Calculated properties

Crystal; Space group; Case; Functional; Atomic volume [Å3/atom]; measured
rock-salt LaS; Fm-3m; +3% biaxial strain in the (001) plane; r2SCAN; 26.9; unstrained LaS (Fm-3m): volume 24.24 Å³/atom (diffraction)
ZrSiC₂; P3m1; -1.5% biaxial strain in the (0001) plane; r2SCAN; 13.2; -
cubic barium metastannate; Pm-3m; at 20 GPa; rigid-ion Morse (force field); 12.7; BaSnO3 (Pm-3m) at ambient pressure: volume 13.87 Å³/atom (diffraction)
fluorite-type strontium dichloride; -; -; PBE+D3(BJ); 28.0; volume 28.30 Å³/atom (diffraction)
LiZnP; F-43m; -1.5% uniaxial strain along [001]; PET-MAD-S 1.6 (machine-learned potential); 15.4; unstrained LiZnP (F-43m): volume 16.08 Å³/atom (diffraction)
fluorite-type CoSi2; Fm-3m; at 10 GPa; r2SCAN; 12.0; CoSi2 (Fm-3m) at ambient pressure: volume 12.87 Å³/atom (diffraction)
vacancy-ordered double perovskite cesium titanium(IV) chloride; -; +0.8% biaxial strain in the (001) plane; PET-OMAD-S (machine-learned potential); 29.6; unstrained Cs2TiCl6 (Fm-3m): volume 29.64 Å³/atom (diffraction)
TiW7; Im-3m; -; PBEsol; 15.6; -
Sc₂GaN₃; I4/mmm; -1.5% uniaxial strain along [001]; PBEsol; 10.6; -
zinc telluride (ZnTe); -; at 0.5 GPa; SevenNet-l3i5+D3(BJ) (machine-learned potential); 28.1; ZnTe (F-43m) at ambient pressure: volume 28.08 Å³/atom (diffraction)
zinc-blende aluminum monophosphide; F-43m; +3% biaxial strain in the (001) plane; PBEsol; 21.0; -
vanadium diantimonide (VSb₂); I4/mcm; -; LDA; 19.2; volume 20.18 Å³/atom (293 K, diffraction)